Simulation summary

| Compound | Symmetry | Case | Functional | Remark | Result | lab value |
|---|---|---|---|---|---|---|
| Ti2CrRu | Fm-3m | - | rSCAN | - | density of states within about 0.2 eV of the Fermi level 0.792 states/eV per atom; mean Fermi velocity 3.553 10⁵ m/s; spin polarisation near the Fermi level -76.18 %; largest spin moment on one atom 2.563 μB | - |
| Cu3TeF8 | C222, no. 21 | keeping the Ag3TeF8 lattice | r²SCAN | - | net magnetic moment 0.00 μB per atom | - |
| In5BP6 | C2/m, no. 12 | - | MS0 | - | density of states within about 0.4 eV of the Fermi level 0.295 states/eV per atom | - |
| Zr2NbVO8F2 | Cm, no. 8 | - | r²SCAN | - | volume 14.2 Å³ per atom | - |
| MgZr2Mo | P4/mmm, no. 123 | uniaxial strain ε = +2.25% along [001] | r²SCAN | - | lattice constant a 3.421 Å; lattice constant c 7.123 Å; density 6.029 g/cm³; mean distance to the nearest neighbour 2.938 Å; shortest distance from Mo to its first shell of neighbours 2.866 Å; longest distance from Mo to its first shell of neighbours 2.866 Å | - |
| PbBeZn2Te4 | P3m1, no. 156 | - | HSE | - | reflectance at 589 nm 28.52 %; refractive index at 589 nm 3.243; extinction coefficient at 589 nm 0.380; refractive index at 193 nm 1.683; extinction coefficient at 193 nm 2.329 | - |
| MgGa2Se2S2 | C2, no. 5 | - | mTASK | - | theoretical smallest direct gap 3.238 eV | - |
| LiFeBr2I2 | C2, no. 5 | biaxially strained by -1.5% in the (001) plane | HSE | - | theoretical band gap 2.63 eV | - |
| TaWV2C4 | C2/m, no. 12 | - | GGA-PBEsol | doubtful: the average over energy may be far from the value at the Fermi level itself, and can even change the other way | density of states within about 0.2 eV of the Fermi level 0.434 states/eV per atom | - |
| V6MnRu | P4/mmm, no. 123 | - | GGA-PBEsol | - | volume 12.5 Å³ per atom | - |
| hexagonal LiO | P63/mmc | +1.5% uniaxial strain along [1-100], other dimensions held | DD-r2SCANH | - | theoretical band gap 6.62 eV | unstrained LiO (P63/mmc): optical gap 3.0 eV (powder, 295 K, UV/Vis diffuse reflectance) |
| CsCl-type CoSi | Pm-3m | -1.6% uniaxial strain along [001] | r²SCAN | - | density 6.897 g/cm³; mean distance to the nearest neighbour 2.388 Å; shortest distance from Co to its first shell of neighbours 2.388 Å; longest distance from Co to its first shell of neighbours 2.388 Å; mean transverse strain 0.509 % | unstrained CoSi (P213): density 6.57 g/cm³ |
| La3InN2 | P63/mmc, no. 194 | keeping the Y3InN2 lattice | optPBE-vdW | - | theoretical band gap 0.00 eV | - |
| LiAg2 | Fd-3m, no. 227 | - | r²SCAN | - | density of states within about 0.2 eV of the Fermi level 0.307 states/eV per atom | - |
| Nb3CoNi2Si3 | P3m1, no. 156 | biaxially strained by +0.5% in the (0001) plane | LAK | doubtful: the average over energy may be far from the value at the Fermi level itself, and can even change the other way | density of states within about 0.2 eV of the Fermi level 0.453 states/eV per atom | - |
| TiC (titanium(IV) carbide) | P-6m2, no. 187 | - | WC | - | formation energy -0.22 eV per atom | TiC (NaCl type, Fm-3m): formation enthalpy -185 kJ/mol (298 K) |
| Y4TiP5 | I4/m, no. 87 | - | HSE | - | density of states within about 0.2 eV of the Fermi level 0.206 states/eV per atom | - |
| ScTiP2 | R-3m | on the lattice of ScHfP2 | N12 | - | theoretical band gap 0.00 eV | - |
| SnGeS2Se2 | Cm | - | HSE06+D3 | - | theoretical smallest direct gap 1.276 eV | - |
| CuZnAs | P63mc, no. 186 | (11-20) plane strained biaxially by -4.5%, remaining dimensions unchanged | SCAN+rVV10 | - | density of states within about 0.2 eV of the Fermi level 0.064 states/eV per atom | - |
| In2AlP3 | C2/m, no. 12 | - | r²SCAN | - | shortest distance from P to its first shell of neighbours 2.299 Å; longest distance from P to its first shell of neighbours 2.786 Å | - |
| Co2Pt5Ir3Si5 | R3m, no. 160 | - | PET-OMat-S (machine-learned potential) | - | formation energy -0.09 eV per atom | - |
| B3 magnesium telluride | - | - | GGA-PBEsol | - | median energy of the optical transitions 4.849 eV | - |
| NiTlS | C2/m, no. 12 | - | PET-OMat-S (machine-learned potential) | - | shear modulus (Hill average) 5.79 GPa; Young's modulus (Hill average) 15.81 GPa; Poisson's ratio (Hill average) 0.364; longitudinal speed of sound in a polycrystal 1.912 km/s; transverse speed of sound in a polycrystal 0.883 km/s; elastic Debye temperature 105.7 K | - |
| Cu2HgSnSe4 | Fmm2, no. 42 | - | MACE-MPA-0 (machine-learned potential) | - | volume 25.5 Å³ per atom | Cu2HgSnSe4 (I-42m): volume 24.25 Å³/atom (diffraction) |
| Ba4YAsO8 | Cmmm | - | SevenNet-0 (machine-learned potential) | - | shear modulus (Hill average) 48.36 GPa; Young's modulus (Hill average) 122.3 GPa; Poisson's ratio (Hill average) 0.265; longitudinal speed of sound in a polycrystal 5.047 km/s; transverse speed of sound in a polycrystal 2.854 km/s; elastic Debye temperature 368.9 K | - |
| C12H4F4Br2O2 | P-1, no. 2 | - | HSE06+D3(BJ) | doubtful: it includes the strain energy of another functional's geometry | formation energy -0.38 eV per atom | - |
| Nb8Mo6FeNi | Fmmm, no. 69 | under 6 GPa | GGA-PBEsol | - | theoretical band gap 0.00 eV | - |
| CoPd5Si3 | I-4m2, no. 119 | - | GGA-PBEsol | - | elastic constant C33 297.4 GPa; elastic constant C44 45.87 GPa; Poisson's ratio (Hill average) 0.359; longitudinal speed of sound in a polycrystal 5.538 km/s; transverse speed of sound in a polycrystal 2.600 km/s; elastic Debye temperature 357.6 K | - |
| Hf2Ti2C3 | C2/m, no. 12 | - | PBEsol+DMFT | - | largest lasting moment of a d shell in the paramagnet 0.078 μB; largest instantaneous moment of a d shell 1.514 μB; mass enhancement of the quasiparticles 1.072 | - |
| Ni5Si | Pmmn, no. 59 | nonmagnetic calculation | HSE | doubtful: it includes the strain energy of another functional's geometry | energy relative to the ferromagnetic start 147.6 meV per Ni atom | - |
| CsNaZnS2 | C2/c, no. 15 | uniaxial strain ε = -3% along [100] | GGA-PBEsol | - | hole mass (harmonic mean over directions) 0.773 m_e; energy relative to the unstrained cell 1.075 meV/atom; uniaxial stress, positive in tension -0.401 GPa | - |